Calculated properties

- TiTaCu2 (P-6m2, #187): HSE06 (remark: doubtful) average band velocity magnitude at EF 3.664 10⁵ m/s
- ordered HgS0.75Te0.25 (P3m1, #156): r²SCAN minimum optical phonon frequency ω_min at the Γ point (imaginary modes negative) 12.57 cm^-1
- Cd3Zn3S2Se4 (P3m1, #156): PET-OMat-S (machine-learned potential) formation energy from the elements -0.65 eV per atom
- MoRh2 (Cmcm): HISS+SOC calculated band-gap energy 0.00 eV; vs measured: MoRh2 (ε, hexagonal, P63/mmc): band gap = 0 eV (a metal, no gap)
- Ta2Al (P-62m, #189): HSE06 minimum optical phonon frequency ω_min at the Γ point (imaginary modes negative) -135.8 cm^-1
- NaMnCl3 (R-3): LDA average volume per atom 21.4 Å³/atom; vs measured: volume = 23.36 Å³/atom (diffraction)
- Ta2NiIrPt2Zn2 (C222, #21): PBEsol density of states within about 0.4 eV of the Fermi energy 0.527 states/eV per atom, highest Γ-point phonon frequency of the simulation cell 225.6 cm^-1, ΔE_mix vs. I-4m2 TaIrPtZn and I-4m2 TaNiPtZn 1.980 meV/atom
- Li3Ag2AuAt6 (P31m, #157): HSE06 ΔE_mix vs. P3m1 LiAgAt2 and P3m1 LiAuAt2 1.314 meV/atom